Computed values

DFT-HSE06 run on AgCu9 (100) surface [Cmmm], slab thickness = 5.5 Å finished: computed band gap = 0.00 eV
SG4 run on Ag12Zn3Sn [P4/mmm], neutral Ar interstitial, 32-atom cell finished: density of states within about 0.4 eV of the Fermi level = 0.282 states/eV per atom
r2SCAN+rVV10 run on PdAu3In3Sn3 [P3m1], neutral Au monovacancy (VAu) (next to 1 Au, 1 In and 6 Sn), 30-atom host supercell finished: density of states within about 0.4 eV of the Fermi level = 0.335 states/eV per atom
DFT-HSE06 run on IrPt2Ni3Al6 [P4mm] (remark: doubtful: a reported test of magnetic order or of stability may not show what is said of it) finished: density of states within about 0.4 eV of the Fermi level = 0.282 states/eV per atom
DFT-PBEsol run on CaAgCu4 [F-43m], Hf substituting for Ca, 1 in 4 finished: density of states within about 0.4 eV of the Fermi level = 0.465 states/eV per atom
rVV10 run on RhPoBr [C2/m], freestanding sheet, number of layers: 3 finished: electron affinity = 4.43 eV
GAM run on Zr2Sb [I4/mmm], neutral Zr vacancy (8-fold site), 30-atom cell, Zr-rich (remark: doubtful: it includes the strain energy of another functional's geometry) finished: formation energy = 1.95 eV
DFT-PBEsol run on Mg3ZrPd4 [P4/mmm], neutral antisite Zr on the Pd sublattice (ZrPd) (8-fold site), 32-atom host supercell finished: density of states within about 0.4 eV of the Fermi level = 0.568 states/eV per atom
DFT-PBEsol run on TiRu5Si4 (110) surface [P4/mmm], slab thickness = 4.2 Å finished: surface energy = 2.24 J/m²
vdW-DF-cx run on zirconium(IV) selenide [R-3m], freestanding sheet, number of layers: 3 finished: electron affinity = 5.28 eV; vs expt.: ZrSe2 (P-3m1): electron affinity 5.02 eV ((001) face, photoemission threshold minus known band gap)
DFT-PBEsol run on NaBaAgSnS4 [I-4] finished: shear modulus (Hill average) = 14.80 GPa, Young's modulus (Hill average) = 39.55 GPa, elastic constant C11 = 75.62 GPa, elastic constant C12 = 37.37 GPa
DFT-r2SCAN run on Pt6Cu5As [Immm] finished: volume = 13.8 Å³ per atom
DFT-HSE06 run on CaV2O6 [C2/c], (001) surface, 5.6 Å film finished: mean distance to the nearest neighbour = 1.719 Å, distance between the film's outermost nuclei = 7.338 Å, shortest distance between two atoms = 1.565 Å
optB86b-vdW run on PdAuSb2, (10-10)-oriented film, approximately 15 Å thick finished: work function = 4.70 eV
DFT-r2SCAN run on BaPd4Bi2 [P4_2/mnm], Bi-site Sb (SbBi), substitution level 1/8 finished: substitution energy = -0.62 eV
BEEF-vdW run on Ag8Cu (0001) surface [P-31m], slab thickness = 6.9 Å (remark: doubtful) finished: density of states within about 0.2 eV of the Fermi level = 0.268 states/eV per atom
DFT-r2SCAN run on Ba3Sr2Pd [Immm], Pd-site In (InPd), dopant: In, 25% finished: lattice constant a = 4.580 Å, lattice constant b = 6.457 Å, lattice constant c = 22.52 Å, mean distance from the doped site to its 6 nearest neighbours = 3.410 Å, change in volume per atom = 3.792 %
DFT-PBEsol run on Ta2Te3, neutral Ta monovacancy (VTa) (11-fold site) in a sheet, 30-atom host supercell (remark: doubtful) finished: work function = 4.50 eV
DFT-PBEsol run on Pd2Al [Pnma], Zn substituting for Al, 1 in 8 finished: lattice constant a = 5.379 Å, lattice constant b = 4.065 Å, lattice constant c = 7.753 Å, mean distance from the doped site to its 10 nearest neighbours = 2.658 Å, change in volume per atom = -0.086 %
DFT-r2SCAN run on Fe2Ge (10-10) surface [P-62m], slab thickness = 17.1 Å finished: magnetic moment = 1.62 μB per atom
DFT-HSE06 run on RhCo2Pt, (100)-oriented film, ≈7 Å thick, Co → Ni substitution at the outermost Co sites (remark: doubtful) finished: work function = 4.64 eV
SG4 run on NbVMo3 (110) surface [Cmcm], slab thickness = 8.5 Å finished: work function = 4.16 eV
DFT-r2SCAN run on Rh4SiP [R-3m], P-site C (CP), substitution level 1/4 finished: substitution energy = 4.29 eV
DFT-r2SCAN run on ordered Y3In0.75Al0.25 [P4/mmm], In-site Tl (TlIn) (site 2 of 2), substitution level 1/6 finished: lattice constant a = 4.841 Å, lattice constant c = 19.39 Å, mean distance from the doped site to its 12 nearest neighbours = 3.446 Å, change in volume per atom = -0.015 %